DFT results

rSCAN predicts that the neutral point defect Ag_Cu in cubic AgCuNiAl in F4̄3m, no. 216 (simulation box of 32 atoms) has a density of states within about 0.4 eV of the Fermi level of 0.387 states/eV per atom. DFT-PBEsol gives the (112̄0) rhombohedral Zn₅SeTe₄ surface in R3m, no. 160 (4.2 Å thick film) an ionization energy of 5.44 eV. DFT-PBE gives a neutral Ga vacancy (next to 1 As and 3 P) in Ga3PAs2 in P3m1 (under +0.5% of biaxial strain in the (0001) plane ({111} on the underlying cubic axes), 24-atom cell) a mean outward shift of the defect site's first shell of neighbours of -0.129 Å and a largest shift of a host atom of 0.298 Å. AM05 gives the point defect Ga_Si in willemite-II silicon nitride (sublattice concentration 1/12) (remark: doubtful: it includes the strain energy of another functional's geometry) a substitution energy of 2.97 eV. DFT (LDA) gives the (001) orthorhombic TiNiSi surface in Pnma, no. 62 (3.5 Å thick film) (remark: doubtful: it includes the strain energy of another functional's geometry) a surface energy of 2.75 J/m2. LAK predicts that a neutral Fe-on-Al antisite in L12 AlFe3 in Pm-3m (32-atom cell) has a density of states within about 0.4 eV of the Fermi level of 0.505 states/eV per atom, a spin polarisation near the Fermi level of -43.57 %, a net spin moment of the cell of 62.71 μB and a largest spin moment on one atom of 2.994 μB. DFT (LDA) predicts that the (110) orthorhombic CoNiSi₂ surface in Pmm2, no. 25 (4.3 Å thick film) has a net magnetic moment of 0.00 μB/atom. DFT (LDA) gives trigonal Hf₃CN₂ in P3̄m1, no. 164 a volume of 11.4 Å³/atom. BLYP gives the (110) tetragonal Fe₂CoPd surface in P4/mmm, no. 123 (7.8 Å thick film) (remark: doubtful) a spin polarisation near the Fermi level of -57.49 %. DFT-r2SCAN gives a film with its surfaces parallel to the (010) planes of iron diantimonide (FeSb₂) (~13 Å thick, outermost Sb replaced by Sn) a density of states within about 0.2 eV of the Fermi level of 0.532 states/eV per atom, a spin polarisation near the Fermi level of 13.17 % and a largest spin moment on one atom of 2.166 μB. DFT-r2SCAN gives hexagonal Zr₅Ge₃ in P6₃/mcm, no. 193 a density of states within about 0.4 eV of the Fermi level of 0.461 states/eV per atom. In the lab, undoped BaSnO3 (cubic perovskite, Pm-3m) shows a band gap of 3.17 eV (single crystal, 5 K, optical absorption). DFT-PBEsol gives vanadium replacing Sn in cubic barium stannate in Pm3̄m, no. 221 (with 25% vanadium) a calculated widest gap near the Fermi level of 2.086 eV and a calculated gap between filled and empty levels of 0.000 eV. DFT-r2SCAN predicts that the (110) surface of PtNi4Al5 in P4/mmm (8.2 Å film) (remark: doubtful: it includes the strain energy of another functional's geometry) has a surface energy of 1.63 J/m2. DFT-PBEsol predicts that the point defect P_Ge in half-Heusler LiAlGe (sublattice concentration 1/16) has a density of states within about 0.4 eV of the Fermi level of 0.095 states/eV per atom. DFT (LDA) gives the (0001) surface of KMo3S3 in P63/m (4.4 Å film) an electron affinity of 4.25 eV. DFT-r2SCAN predicts that the point defect Nb_W in monoclinic TaWSi₄ in C2/m, no. 12 (with 16.7% niobium) has a density of states within about 0.4 eV of the Fermi level of 0.232 states/eV per atom.